LaBN2 (R-3c) by r2SCAN+rVV10 -> V/N 12.9 Å^3/atom; vs expt.: LaBN2 (P-1): volume = 12.64 Å³/atom (diffraction)
Pt8Ge5As3Se8 (P1), (0 0 1) surface plane by the study of adsorption in HSE06 (starting from r2SCAN's structures) (remark: on one of two sides that nearly tie) -> hydrogen adsorption energy calculated with the HSE06 hybrid functional -0.62 eV, hydrogen adsorption energy minus sulfur adsorption energy with the HSE06 hybrid functional -0.37 eV